Simulation summary

SiP (R$\bar{3}$m, No. 166), at 1.5 GPa; GW (G0W0@HSE06); theoretical band gap: 0.9 eV; vs experiment: SiP (Cmc21) at ambient pressure: band gap = 1.71 eV
Sr-Au-Ga compound Sr$_{2}$Au$_{3}$Ga (Pmm2, No. 25); DFT-PBEsol; compression modulus: 57 GPa
beryllium cadmium oxide (BeCdO$_{2}$) (Pmn2$_{1}$, No. 31); DFT-PBEsol (remark: without LO-TO splitting); maximum zone-center phonon frequency (no LO-TO splitting): 816 1/cm
CGe9Si2 (P3m1); PET-MAD-S 1.6 (machine-learned potential) (remark: without LO-TO splitting); maximum zone-center phonon frequency (no LO-TO splitting): 626 1/cm
zirconium nitride (Zr$_{2}$N) (I4$_{1}$/amd, No. 141), +1.5% biaxial strain in the (001) plane; r2SCAN+SOC; cell volume per atom: 17 Å³ per atom
HfGeO4 (C2/m); DFT-HSE06; mean Hf-site bond distance (CN = 6): 2.089 Å
Sc-Hg-Ga compound Sc$_{3}$HgGa$_{2}$ (P4/mmm, No. 123); PET-OMAD-S (machine-learned potential); Voigt–Reuss–Hill shear modulus: 33.01 GPa; polycrystalline Young's modulus (Hill): 87.17 GPa; elastic modulus C$_{11}$: 98.10 GPa; elastic modulus C$_{12}$: 68.92 GPa; elastic modulus C$_{13}$: 74.92 GPa; elastic modulus C$_{33}$: 94.36 GPa
Ga$_{4}$Se$_{3}$S$_{5}$ (P1, No. 1), -2.4% biaxial strain in the (001) plane; DFT-HSE06; theoretical band gap: 1.9 eV
LaLuSi$_{2}$O$_{7}$ (C2, No. 5); MACE-MPA-0 (machine-learned potential); compression modulus: 130 GPa
Ru-Rh-Zn-Sn compound RuRhZnSn (F$\bar{4}$3m, No. 216); HSEsol (remark: doubtful: differences from other cells or methods may come from unequal k-meshes, smearings or other settings; without LO-TO splitting); maximum zone-center phonon frequency (no LO-TO splitting): 219 1/cm
SbAsN$_{6}$ (R3, No. 146); DFT-PBEsol (remark: without LO-TO splitting); maximum zone-center phonon frequency (no LO-TO splitting): 908 1/cm
Rh-Cu compound RhCu (P4/mmm, No. 123); DFT-PBEsol; theoretical band gap: 0.0 eV
tantalum zirconium carbide (TaZr$_{3}$C$_{4}$) (Pm$\bar{3}$m, No. 221); r2SCAN-L; theoretical band gap: 0.0 eV
CaLa2Se3 (P-3m1), on the lattice of BaLa2Se3; DFT-r2SCAN; e-ph resistivity at room temperature (I ∥ ab): 57.75 micro-ohm cm; phonon resistivity ρ$_{ph}$ parallel to c at room temperature: 786.6 micro-ohm cm; electron-phonon interaction constant lambda: 0.388; electronic mean free path ℓ at room temperature: 4.417 nm
Ir2Ni (P-3m1), +2% uniaxial strain along [11-20], other dimensions held; DFT-HSE06; lowest zone-center optical phonon frequency (negative if imaginary): 89.83 1/cm
MgGa$_{2}$SiO$_{6}$ (R3, No. 146); WC; cell volume per atom: 9 Å³ per atom